Calculated properties

MgZnO₂ (R3̄m) by DFT-HSE06 → ε(0) 16
Y2Cr3O12 (Fddd) by r2SCAN+U → ε(0) 10
SrZn₂O₃ (Immm) by r2SCAN0 → ε(0) 19
KSbS2 (C2/c) by r2SCAN+rVV10 → ε(0) 15
BaGa2SiSe6 (P1) by r2SCANh → ε(0) 13
Cs₂SnAs₂ (Ibam) by r2SCANh → ε(0) 10
scheelite-type CaMoO₄ by r2SCANh → ε(0) 11 [expt.: static permittivity 10.79 (scheelite, tetragonal, ceramic, microwave dielectric measurement)]
perovskite GdInO₃ by r2SCAN, with HSE06's ε∞ → ε(0) 26